We ran rigid-ion Morse (force field) on TiLi4O4 in Cmcm (+1% strain along [001], no Poisson relaxation) and found that its total energy per atom referenced to zero strain is 0.589 meV atom⁻¹ and its σ (uniaxial, tension positive) is 1.859 GPa.

When P-AuBr (ε_biax = -2.4% in the (001) plane) is calculated with PBE+D3(BJ), the volume is 26.8 Å³/atom. Experimentally, unstrained AuBr (P42/ncm) has a volume of 28.02 Å³/atom (diffraction).